formula, symmetry, case, observed, theory, result
Zn3CdO4, P3m1, "point defect F_O (site 3 of 8), 1 of 24 replaced", -, DFT (r2SCAN), lattice constant a 3.314 Å; lattice constant c 21.79 Å; mean distance from the doped site to its 4 nearest neighbours 2.204 Å; change in volume per atom 1.117 %
monoclinic hafnium oxide, P2_1/c, -, "a = 5.117, b = 5.175, c = 5.291 Å (on the paper's own axes), density = 10.108 g/cm³ (monoclinic, baddeleyite type, 298 K, X-ray density)", DFT-PBEsol, lattice constant a 5.099 Å; lattice constant b 5.174 Å; lattice constant c 5.265 Å; density 10.21 g/cm³; mean distance to the nearest neighbour 2.073 Å; β of the conventional cell 99.59 °
6H-silicon carbide, -, -, "a = 3.08, c = 15.1 Å (α, 298 K)", DFT-PBEsol, lattice constant a 3.084 Å; lattice constant c 15.13 Å
HfZrTi2O8, Pm, -, -, DFT-PBE, lattice constant a 6.274 Å; lattice constant b 3.932 Å; lattice constant c 9.334 Å
zinc-blende aluminum arsenide, F-43m, -, a = 5.63 Å (cubic), DFT-PBEsol, lattice constant a 5.681 Å
Mg4S2SeTe, P3m1, -, -, DFT-PBEsol, lattice constant a 4.200 Å; lattice constant c 13.53 Å; density 2.956 g/cm³; mean distance to the nearest neighbour 2.506 Å; shortest distance between two atoms 2.444 Å
β-gallium oxide, -, -, "a = 12.214, b = 3.037, c = 5.798 Å (beta (monoclinic), on the paper's own axes), density = 5.88 g/cm³ (β, X-ray density)", DFT-PBEsol, lattice constant a 12.28 Å; lattice constant b 3.050 Å; lattice constant c 5.813 Å; density 5.889 g/cm³; mean distance to the nearest neighbour 1.868 Å; β of the conventional cell 103.7 °
GaInSe2, R3m, "point defect Pb_In, 1 of 7 replaced", -, PBE+D3(BJ), lattice constant a 3.916 Å; lattice constant c 24.44 Å; mean distance from the doped site to its 4 nearest neighbours 2.800 Å; change in volume per atom 1.443 %
SnPbSeTe, R3m, -, -, DFT-PBEsol, lattice constant a 4.381 Å; lattice constant c 21.44 Å
Ti2Ag, -, "(001) film, about 12 Å thick", -, DFT (LDA), lattice constant a 2.852 Å; mean distance to the nearest neighbour 2.788 Å; height between the outermost atoms 9.822 Å
alpha-cristobalite silica, P4_32_12, -, "a = 4.973, c = 6.926 Å (α-cristobalite), density = 2.3 g/cm³ (low cristobalite, 296 K)", DFT-PBEsol, lattice constant a 5.046 Å; lattice constant c 7.036 Å; density 2.227 g/cm³; mean distance to the nearest neighbour 1.620 Å; shortest distance between two atoms 1.620 Å
GeSi2N4, Pm, -, -, DFT-PBEsol, lattice constant a 7.782 Å; lattice constant b 2.978 Å; lattice constant c 7.798 Å